Within AM05, Ti2Ni (I4/mmm) is found to have an E_f of -0.3 eV per atom. Measurements on Ti2Ni (Fd-3m) find a formation enthalpy of -20 kcal/mol (298 K). Ag2MgSnCl6 (R3) was studied in WC, where its average volume per atom equals 24 Å³/atom. mercuric selenide (Pnma) was studied in PET-OMat-S+D3(BJ) (machine-learned potential), where its E_f equals -0.1 eV per atom. As measured, HgSe (α, F-43m) has a formation enthalpy of -57 kJ/mol (298.15 K, third-law evaluation, uncertainty 20, torsion-effusion vapour pressure). BaSr2As2 (P-3m1) was studied in r2SCAN0 (remark: doubtful: the cell and its end members may not have kept one structure), where its excess enthalpy over a mechanical mixture of P-3m1 Sr3As2 and P-3m1 Ba3As2 equals -34.50 meV per atom. Within mBJ, ordered Mg0.125Zn0.875S0.125Se0.875 (P3m1) is found to have a calculated electronic band gap of 2.9 eV. HfIn (P4/nmm) was studied in PBEsol, where its DOS near EF (about ±0.2 eV) equals 0.685 states/eV per atom, its mean magnitude of the group velocity on the Fermi surface equals 4.253 10⁵ m/s, its polarization-averaged intraband plasma energy equals 4.871 eV, its ωp (basal plane) equals 5.361 eV, its ρ0λ averaged over transport directions equals 12.50 10⁻¹⁶ Ω m² and its in-plane ρλ product equals 10.19 10⁻¹⁶ Ω m². Within r2SCAN, HfPtNi2 (P4/mmm) is found to have a minimum optical phonon frequency ω_min at the Γ point (imaginary modes negative) of 111.2 cm^-1. Within MN15-L, KMgBi (P4/nmm) (at p = 4 GPa) is found to have a calculated smallest direct gap of 1.002 eV. Experimentally, KMgBi (P4/nmm) at ambient pressure has a band gap of 0.02 eV (single crystal, 5.2 K, scanning tunnelling spectroscopy).